{"formula": "monoclinic ordered ZnGeP0.5As1.5", "sg": "C2", "xc": "optB88-vdW", "V/N [Å^3/atom]": 23}
{"formula": "monoclinic ordered Rb0.25K0.5Na0.25Cl", "sg": "P2/m", "xc": "LDA", "V/N [Å^3/atom]": 28}
{"formula": "orthorhombic YInSe2", "sg": "Amm2", "xc": "HSE", "V/N [Å^3/atom]": 24}
{"formula": "rhombohedral NiO", "sg": "R-3m", "case": "-1.5% uniaxial strain along [11-20]", "xc": "GGA-PBEsol", "V/N [Å^3/atom]": 9, "observed": "unstrained NiO (Fm-3m): volume = 9.11 Å³/atom (diffraction)"}
{"formula": "monoclinic Ba2MnH7", "sg": "Cm", "xc": "PET-OMat-S+D3(BJ) (machine-learned potential)", "V/N [Å^3/atom]": 13}
{"formula": "BaMgCuAs2", "sg": "I-4m2", "xc": "HSE", "remark": "doubtful: it relaxed to a cell whose proportions differ from the given one's by over 8%", "V/N [Å^3/atom]": 23}
{"formula": "orthorhombic Y2Ni2Ga", "sg": "Immm", "xc": "HSE", "V/N [Å^3/atom]": 18}
{"formula": "orthorhombic PrNiC2", "sg": "Amm2", "xc": "MACE-MPA-0 (machine-learned potential)", "V/N [Å^3/atom]": 14}
{"formula": "orthorhombic ordered Ba2Al0.5Ga1.5O5", "sg": "Fmm2", "xc": "GGA-PBEsol", "V/N [Å^3/atom]": 15}
{"formula": "tetragonal GaAl2P2As", "sg": "I-4m2", "case": "+3% uniaxial strain along [110]", "xc": "r²SCAN", "V/N [Å^3/atom]": 21}
{"formula": "CaAg", "sg": "Cmcm", "xc": "r²SCAN", "V/N [Å^3/atom]": 27, "observed": "volume = 27.05 Å³/atom (diffraction)"}
{"formula": "rhombohedral HgCd2S2Se", "sg": "R3m", "xc": "r²SCAN", "V/N [Å^3/atom]": 27}
{"formula": "cubic antiperovskite K3OI", "xc": "sX-LDA", "V/N [Å^3/atom]": 27, "observed": "volume = 29.49 Å³/atom (diffraction)"}
{"formula": "RbBa2SbO", "sg": "P4/mmm", "xc": "HSE", "V/N [Å^3/atom]": 32}
{"formula": "Ba4ZnAu", "sg": "P4/mmm", "xc": "MACE-MPA-0 (machine-learned potential)", "V/N [Å^3/atom]": 44}
{"formula": "Nb2Pt", "sg": "I4/mcm", "xc": "HISS+SOC", "V/N [Å^3/atom]": 17}